DFT results

Within RPBE, cubic GaMo₄S₈ is found to have a magnetic moment of 0.08 μ_B/atom.
delta3-MoN was studied in vdW-DF2, where its magnetic moment equals 0.00 μ_B/atom.
Within HSEsol, LuCo₃ (R-3m) is found to have a magnetic moment of 1.14 μ_B/atom.
Zr₂Ga (I4/mcm) was studied in revPBE, where its magnetic moment equals 0.00 μ_B/atom.
Experimentally, Co3Sn2S2 (R-3m) has a saturation moment per atom of 0.1314 μB (single crystal, magnetisation). shandite-type Co₃Sn₂S₂ was studied in BEEF-vdW, where its magnetic moment equals 0.14 μ_B/atom.
Within revPBE+D3, corundum-type Ti₂O₃ is found to have a magnetic moment of 0.00 μ_B/atom.
When Fe2TiO4 (spinel, Fd-3m) is measured, the saturation moment per atom is 0.0514 μB. Within LAK, inverse spinel Fe₂TiO₄ (Imma) is found to have a magnetic moment of 0.07 μ_B/atom.
Measurements on Fe2CoGa (L2_1, Fm-3m) find a saturation moment per atom of 1.27 μB. Fe2CoGa (F-43m) was studied in GGA-PBE, where its magnetic moment equals 1.33 μ_B/atom.